DFT results

crystal; space group; system; measured; theory; remark; result
ZrPbAl2O6; No. 146; R3 order with 54% unlike pairs; -; PBEsol; -; calculated band gap 2.89 eV
C4H4GaI3N2; No. 2; -; volume 19.56 Å³/atom (123 K, diffraction); r²SCAN+D3(BJ); -; volume 19.5 Å³/atom
Sn4Mo3ReW4; No. 38; -1.5% biaxial strain in the (100) plane; -; r2SCAN; -; "density of states within about 0.4 eV of the Fermi level 0.393 states/eV per atom; energy relative to the unstrained cell 9.524 meV/atom; mean in-plane stress, positive in tension -5.728 GPa"
Ga2AgAu; No. 63; -; -; PET-OMat-S (machine-learned potential); without LO-TO splitting; highest zone-center phonon 166 cm-1
Cu6Ga; R-3m; -; -; PBEsol; -; "density of states within about 0.2 eV of the Fermi level 0.308 states/eV per atom; elastic constant C11 266.4 GPa; elastic constant C12 123.3 GPa; elastic constant C13 84.78 GPa; elastic constant C33 302.3 GPa; elastic constant C44 35.12 GPa"
cubic Laves phase Co2Zr; -; -; volume 13.89 Å³/atom (diffraction); PBEsol; -; volume 13.1 Å³/atom
Al2MgSe2S2; No. 81; -; -; PBEsol; -; formation energy -1.07 eV/atom
Ga2Si2O7; No. 12; -; -; PBEsol; without LO-TO splitting; highest zone-center phonon 1197 cm-1
monoclinic Nb6C5; -; -; -; r2SCAN; -; formation energy -0.75 eV/atom
AlHf2N; No. 160; -; -; PBEsol; -; calculated band gap 0.00 eV
CaGe2O5; No. 2; at 6 GPa; CaGe2O5 (P-1) at ambient pressure: volume 11.35 Å³/atom (diffraction); PBEsol; -; volume 11.0 Å³/atom
Ba4SbBr5; No. 12; -; -; GLLB-SC; -; electron effective mass 0.76 m_e
germanium(IV) selenide; No. 122; +1.6% biaxial strain in the (001) plane; -; PBEsol; -; electron effective mass 0.57 m_e
Ag5Co; No. 123; -; -; EAM (force field); -; "shear modulus (Hill average) 37.26 GPa; Young's modulus (Hill average) 100.7 GPa; elastic constant C11 181.4 GPa; elastic constant C12 65.39 GPa; elastic constant C13 98.06 GPa; elastic constant C33 130.2 GPa"
TaTlF6; No. 148; -; -; LDA; doubtful; electron effective mass 3.24 m_e
HgMg4S5; I-4; +4.5% uniaxial strain along [110], other dimensions held; -; PBEsol; -; "hole mass (harmonic mean over directions) 0.673 m_e; energy relative to the unstrained cell 11.33 meV/atom; uniaxial stress, positive in tension 3.504 GPa"
SnIn2Se3; No. 11; -; -; SCAN+rVV10; -; volume 26.5 Å³/atom
Pt2NiCo3; C2/m; -; -; PET-OMat-S (machine-learned potential); -; lowest optical phonon at the zone centre (negative if imaginary) 97.80 cm⁻¹
Al5Sc4Mg; No. 123; +1.5% biaxial strain in the (001) plane; -; mBEEF; -; density of states within about 0.2 eV of the Fermi level 0.482 states/eV per atom
antipolar orthorhombic zirconium(IV) oxide; -; +1.6% biaxial strain in the (001) plane, other dimensions held; -; r2SCAN; -; "mean distance to the nearest neighbour 2.111 Å; shortest distance from O to its first shell of neighbours 2.076 Å; longest distance from O to its first shell of neighbours 2.252 Å"
InB3NP3; No. 6; at 6 GPa; -; GFN1-xTB (tight binding); -; calculated band gap 0.00 eV
GeBi2Sb2Te7; No. 164; -; -; r²SCAN+rVV10; -; formation energy -0.17 eV/atom
Pb2LiRbS3; No. 8; -; -; HSE06; -; calculated band gap 2.20 eV
Li3Mg; No. 221; -; -; LDA; -; calculated band gap 0.00 eV